Calculated properties

We ran DFT (PBEsol) on an ultrathin sheet of Bi$_2$Te$_3$ (bismuth telluride) (uniaxially strained by +1% along a shortest lattice vector) and found that its ionization energy is 5.43 eV.
We ran MACE-MPA-0 (machine-learned potential) on 1T-cobalt ditelluride (remark: doubtful: it includes the strain energy of another functional's geometry) and found that its relative energy vs. the Pnnm polymorph is -5.79 meV/atom.
We ran PET-OMat-S (machine-learned potential) on PtAgSn$_2$ (P$\bar{3}$m1) (with the lattice vectors of PtCuSn$_2$) and found that its wavenumber of the lowest-lying optical phonon at the Brillouin zone centre (negative if imaginary) is 84.18 cm-1.
When ordered In$_{0.5}$Al$_{0.5}$P$_{0.5}$Sb$_{0.5}$ (P3m1) is calculated with DFT (PBEsol) (remark: without LO-TO splitting), the highest phonon wavenumber at q = 0 (without LO–TO splitting) is 404 cm-1.
We ran EAM (force field) on Cu15Al4 (P4/mmm) (-3% biaxial strain in the (001) plane) and found that its volume per atom is 12.1 Å³/atom.
We ran DFT (PBEsol) on PbLi$_6$Sc (R$\bar{3}$m) and found that its volume per atom is 19.2 Å³/atom.
We ran DFT (PBEsol) on FeCoPd$_2$ (Fm$\bar{3}$m) and found that its volume per atom is 13.1 Å³/atom.
When rock-salt zirconium carbide is calculated with DFT (LDA), the formation energy from the elements is -0.96 eV/atom. Experiment gives it a formation enthalpy of -48.5 kcal/mol (298 K).
When BeZnSe2 (P3m1) is calculated with revPBE, the volume per atom is 21.4 Å³/atom.
We ran PBEsol+D3(BJ) on sinoite (disilicon dinitride oxide) ((001)-plane biaxial strain: -1.6%) and found that its volume per atom is 11.4 Å³/atom. When unstrained Si2N2O (Cmc21) is measured, the volume is 11.81 Å³/atom (diffraction).
When TaMoCN (R3m) is calculated with WC, the DOS near E$_F$ (about ±0.2 eV) is 0.349 states/eV per atom and the average Fermi velocity is 5.768 10⁵ m/s.
We ran DFT (PBEsol) on Ti$_2$BiAlO$_6$ (P4/mmm) (remark: doubtful) and found that its DOS near E$_F$ (about ±0.2 eV) is 0.113 states/eV per atom.
When ZrP$_2$S$_6$ (Fdd2) is calculated with DFT (PBEsol), the maximum first-shell bond length around zirconium is 2.563 Å.
We ran PET-OMAD-S (machine-learned potential) on YSc2GaN4 (R3m) and found that its Voigt–Reuss–Hill shear modulus is 90.39 GPa, its aggregate Young's modulus Y (VRH) is 234.1 GPa, its elastic stiffness constant C$_{11}$ is 352.2 GPa, its elastic stiffness constant C$_{12}$ is 127.1 GPa, its elastic stiffness constant C$_{13}$ is 94.38 GPa and its elastic stiffness constant C$_{33}$ is 374.4 GPa.
When ordered Co$_2$Si$_{0.25}$Ge$_{0.75}$ (Imm2) is calculated with DFT (PBE), the DOS near E$_F$ (about ±0.4 eV) is 1.107 states/eV per atom.
We ran GFN1-xTB (tight binding) on NbWS$_2$Se$_2$ (P$\bar{6}$m2) (uniaxial [0001] strain of -1.5%) and found that its DOS near E$_F$ (about ±0.2 eV) is 0.809 states/eV per atom, its strain energy is 0.891 meV/atom and its uniaxial normal stress (compression negative) is -1.319 GPa.
When cubic BaZrO3 (Pm-3m) is calculated with optB88-vdW, the volume per atom is 15.1 Å³/atom. Experimentally, it has a volume of 14.73 Å³/atom (diffraction).
When NiFe$_2$MoO$_6$ (R3) is calculated with PBE+U, the volume per atom is 11.1 Å³/atom.
When Sn2VO4 (P42/mbc) is calculated with DFT (r2SCAN), the magnetic moment per atom is 0.14 μB per atom.
When LiCu4BiO4 (C2) (-0.5% biaxial strain in the (001) plane) is calculated with DFT (PBEsol), the volume per atom is 13.1 Å³/atom.
When Ba$_2$ZrSnO$_6$ (Fm$\bar{3}$m) is calculated with rigid-ion Morse (force field) (remark: without LO-TO splitting), the highest phonon wavenumber at q = 0 (without LO–TO splitting) is 875 cm-1.
We ran DFT (PBE) on Ag$_3$CuI$_4$ (P$\bar{4}$3m) ((110)-plane biaxial strain: +0.8%) and found that its density is 5.407 g/cm3, its mean nearest-neighbour distance is 2.736 Å, its minimum first-shell distance around Ag is 2.871 Å, its maximum first-shell bond length around silver is 2.874 Å and its out-of-plane strain normal to (110) is -0.864 %.
We ran PET-OMat-S (machine-learned potential) on Ti$_5$MoAl$_{10}$ (P4mm) and found that its formation energy from the elements is -0.39 eV/atom.
We ran DFT (PBEsol) on AgCuIn4 (I422) (+2% uniaxial strain along [001]) and found that its volume per atom is 20.5 Å³/atom.